First-principles data

Calculations on TiSi3C4 (P3m1, trigonal) with PBEsol yield a formation energy of -0.20 eV per atom.

Calculations on ordered LuGa0.5Al0.5O3 (Cm, monoclinic) with PBE yield a formation energy of -2.81 eV per atom.

Calculations on Pb2BeSn2Te5 (P4mm, tetragonal) with r2SCAN yield a formation energy of -0.01 eV per atom.

Calculations on K2MgO2 (Immm, orthorhombic) with PBEsol yield a formation energy of -1.59 eV per atom.

Calculations on ordered In0.5Ga0.5Te (R3m, rhombohedral) with PBE+D3 yield a formation energy of -0.36 eV per atom.

Calculations on TaW (Pm-3m) with PBE yield a formation energy of -0.09 eV per atom.

With optB88-vdW, we obtain for ordered In0.8Al0.2As (R3m, rhombohedral) a formation energy of -0.30 eV per atom.

Calculations on NaCuH2O2 (Pm, monoclinic) with PBE+D4 (remark: doubtful: it includes the strain energy of another functional's geometry) yield a formation energy of -0.88 eV per atom.

With r2SCAN, we obtain for zincblende Si0.5Ge0.5 a formation energy of 0.01 eV per atom.

Calculations on beta-Si3N4 (P63/m) with PBE yield a formation energy of -1.11 eV per atom. As measured, Si3N4 (P63/m) has a formation enthalpy of -828 kJ/mol (powder, 298.15 K, fluorine combustion calorimetry).

Calculations on a nanosheet of ZrTe2I2 with SevenNet-l3i5+D3(BJ) (machine-learned potential) yield a formation energy of -0.79 eV per atom.

Calculations on ordered Si0.5Ge2.5Sb4 (Pm, monoclinic) with PET-OMat-S (machine-learned potential) yield a formation energy of 0.27 eV per atom.

With r2SCAN+D3(BJ), we obtain for In3P2As (P3m1, trigonal) a formation energy of -0.37 eV per atom.

With PET-OMAD-S (machine-learned potential), we obtain for In4Ga2Sb3As3 (Cm) a formation energy of -0.13 eV per atom.

With r2SCAN, we obtain for indium(II) sulfide (Pm-3m, cubic) a formation energy of -0.24 eV per atom. As measured, InS (Pnnm) has a formation enthalpy of -32 kcal/mol, or -0.694 eV/atom (298 K).

With LAK, we obtain for MgPb2Sn3S6 (P4/mmm, tetragonal) (remark: doubtful: it includes the strain energy of another functional's geometry) a formation energy of -0.66 eV per atom.

With PBE, we obtain for ordered GaP0.5As0.5 (Ima2, orthorhombic) (remark: doubtful: it includes the strain energy of another functional's geometry) a formation energy of -0.34 eV per atom.

Calculations on 19H-SiC (P3m1) with PET-MAD-S 1.6 (machine-learned potential) yield a formation energy of -0.34 eV per atom. Experimentally, SiC (phase not stated) has a formation enthalpy of -15 kcal/mol (298 K).

With MACE-MPA-0 (machine-learned potential), we obtain for ordered Mg0.5Zn0.5O (P3m1, trigonal) a formation energy of -2.17 eV per atom.

With PBEsol, we obtain for Li4NiF7 (F-43m, cubic) a formation energy of -2.41 eV per atom.

Calculations on La2VAlO6 (P4/mmm, tetragonal) with RPBE (remark: doubtful: it includes the strain energy of another functional's geometry) yield a formation energy of -2.87 eV per atom.

With PBEsol, we obtain for ordered Hg0.2Mg0.8S0.6Se0.4 (R3m, rhombohedral) a formation energy of -1.10 eV per atom.

Calculations on RbMg4ScAs4 (P2/m, monoclinic) with PBEsol yield a formation energy of -0.67 eV per atom.

With PBE, we obtain for ordered In0.75Ga0.25Sb0.75As0.25 (Amm2, orthorhombic) a formation energy of -0.13 eV per atom.